DFT results

compound	space group	case	functional	result	measured
Ra₂CdWO₆	Fm3̄m	-	r2SCANh	computed minimum direct band gap 4.54 eV; ρ 9.34 g/cm^3; energy relative to competing phases -46 meV/atom	-
CuScP₂Se₆	P3̄1c	-	DFT-HSE06	computed band gap 1.69 eV	-
thorium disulphide	P6̄2m	-	DFT-r2SCAN	computed minimum direct band gap 0.84 eV	-
cadmium gallium oxide spinel	-	-	DFT-HSE06	computed band gap 3.40 eV	band gap 3.5 eV (powder, diffuse reflectance)
Tl₃OBr	P6₃/mmc	-	r2SCAN+rVV10	heat of formation -0.78 eV/atom	-
Na₄NiO₄	Cmcm	-	DFT-r2SCAN	computed band gap 0.34 eV	-
Ti₇F₂₇	C2	-	r2SCANh	magnetization M 0.03 μB per atom	-
CoNbO₄	C2/m	without spin polarization	r2SCAN+U	volume per atom 11.8 A^3/atom	CoNbO4 (C2/m): volume 11.76 Å³/atom (diffraction)
SrGe₂Br₄	P3̄m1	-	r2SCAN+rVV10	magnetization M 0.00 μB per atom	-
LaPt₃	Pm3̄m	-	DFT-PBE	volume per atom 19.0 A^3/atom	volume 16.91 Å³/atom (diffraction)
K₆MnTe₄	P6₃mc	-	r2SCAN+rVV10	maximum local moment m_max 4.40 Bohr magnetons; magnetisation μ0M 0.00 T; lowest energy among non-FM spin configurations, referenced to FM -2 meV per magnetic atom	-
K2SbCl6	P-1	-	a fit to the RPA's screening (on r2SCAN's bands)	reciprocal screening length 1.18 Å⁻¹	-